Simulation summary

| Formula | Symmetry | System | observed | Method | Remark | Result |
|---|---|---|---|---|---|---|
| Sc2InBN4 | Pm, monoclinic | - | - | PBEsol | - | volume 12 Å³ per atom |
| Co4Ti3Al | Im-3m, cubic | - | - | PET-OMat-S (machine-learned potential) | - | shear modulus (Hill average) 83.28 GPa; Young's modulus (Hill average) 213.3 GPa; elastic constant C11 279.2 GPa; elastic constant C12 103.6 GPa; elastic constant C44 80.40 GPa; Poisson's ratio (Hill average) 0.281 |
| Cd3Sn3Se5Te | P3m1 | on the lattice of Cd3Zn3Se5Te | - | r2SCAN | - | density of states within about 0.4 eV of the Fermi level 0.298 states/eV per atom |
| GeSi3C4 | P-4m2, tetragonal | -1.5% uniaxial strain along [001] | - | PBEsol | - | lowest optical phonon at the zone centre (negative if imaginary) 207.8 cm⁻¹; mean electronic relative permittivity 7.305; long-wavelength refractive index (mean over directions) 2.703 |
| SrTiNiAs2 | I-4m2 | - | - | AM05 | - | calculated band gap 0.0 eV |
| Fr2PI3Br2 | Cm, monoclinic | - | - | PET-MAD-S 1.6 (machine-learned potential) | - | shear modulus (Hill average) 6.07 GPa; Young's modulus (Hill average) 15.49 GPa; highest zone-centre vibration of the computed cell 347.7 cm⁻¹; energy of mixing from Fr2PBr5 and Fr2PI5 in the I4mm structure 3.091 meV/atom; Poisson's ratio (Hill average) 0.276; longitudinal speed of sound in a polycrystal 2.040 km/s |
| La2AsTe | R-3m | +1% biaxial strain in the (11-20) plane | - | r2SCAN | - | lowest optical phonon at the zone centre (negative if imaginary) 93.07 cm⁻¹ |
| TiRuV2N4 | P3m1, trigonal | - | - | BEEF-vdW | - | density of states within about 0.2 eV of the Fermi level 0.546 states/eV per atom |
| TaRuRhGa | F-43m, cubic | - | - | PET-OMat-S (machine-learned potential) | - | volume 15 Å³ per atom |
| Ca2SSe | P4/mmm | +0.75% biaxial strain in the (001) plane | - | PBEsol on HSE06 bands + SOC | - | electron mobility at 300 K (mean over directions) 62.92 cm²/(V s); electron mobility at 300 K (in the strained plane, on average) 65.24 cm²/(V s); electron mobility at 300 K (normal to the strained plane) 58.27 cm²/(V s) |
| AgAl | Amm2, orthorhombic | - | AgAl (R-3m): volume = 17.18 Å³/atom (diffraction) | SevenNet-l3i5 (machine-learned potential) | - | volume 18 Å³ per atom |
| delafossite copper gallium oxide | - | - | density = 6.034 g/cm³ (X-ray), a = 2.977, c = 17.171 Å (delafossite) | r2SCAN | - | density 6.302 g/cm³; mean distance to the nearest neighbour 1.884 Å; lattice constant a 2.966 Å; lattice constant c 17.15 Å; shortest distance from Cu to another atom 1.850 Å |
| Hf3S2Se3Te | Cm, monoclinic | - | - | mTASK | - | calculated band gap 0.8 eV |
| Si2Ge3C | Imm2, orthorhombic | - | - | HSE06 | - | volume 18 Å³ per atom |
| In2Al4P5As | P3m1 | on the lattice of Ga2Al4P5As | - | HSE06 | - | calculated smallest direct gap 2.836 eV |
| K2MgH3F | Immm | at 4.5 GPa | - | r²SCAN+D4 | - | calculated smallest direct gap 4.718 eV |
| In3B4P6As | R3m, rhombohedral | - | - | r2SCAN | - | density 4.398 g/cm³; mean distance to the nearest neighbour 2.119 Å; lattice constant a 3.617 Å; lattice constant c 64.84 Å; mean distance from the B site to its 4 nearest neighbours 2.122 Å |
| V2Cu3Ir3 | P-6m2 | - | - | AM05 | - | density of states within about 0.2 eV of the Fermi level 0.708 states/eV per atom |
| L12 VIr3 | - | +3% uniaxial strain along [001], other dimensions held | - | optB88-vdW | without LO-TO splitting | top optical phonon 168 cm⁻¹ |
| Y2TeSeF2 | C2/m | +0.5% biaxial strain in the (010) plane | - | HSE06 | - | calculated band gap 1.6 eV |
| V3S4Se2 | P3m1, trigonal | - | - | LDA | - | net moment 0.2 μB per atom |
| AuGeAs2 | C2/m, monoclinic | +2% biaxial strain in the (100) plane | - | r2SCAN | - | volume 21 Å³ per atom |
| Zn4Cu2Ga | I4/mmm | - | - | HSEsol | - | density of states within about 0.2 eV of the Fermi level 0.206 states/eV per atom |
| Ba2SnBiO6 | Fm-3m, cubic | - | - | LDA (VWN) | - | density of states within about 0.2 eV of the Fermi level 0.112 states/eV per atom |